Simulation summary

Compound & Space group & Case & Method & Remark & Result & lab value \\
\hline
ScCuS$_2$ (11$\bar{2}$0) & P3m1 & 9.4 Å film & PBE & - & calculated E$_g$^dir 1.169 eV & bulk ScCuS2 (P3m1): smallest direct gap 2.3 eV (optical absorption) \\
ordered Ga$_{0.6}$Al$_{0.4}$N & Cm & neutral N vacancy (site 3 of 5), 30-atom cell, from the pure elements & r2SCAN & doubtful: it includes the strain energy of another functional's geometry & formation energy 4.81 eV & - \\
Zr$_2$TaNb$_5$N$_5$ & Pmm2 & Sb dopant on a Nb site (site 4 of 5), 1 in 10 & r2SCAN & - & electronic DOS in a window of about ±0.4 eV centered on the Fermi energy 0.460 states/eV per atom & - \\
NaKCl2 & R-3m & (11-20) surface, 8.5 Å film & PET-OMat-S (machine-learned potential) & - & surface energy per unit area 0.24 J/m² & - \\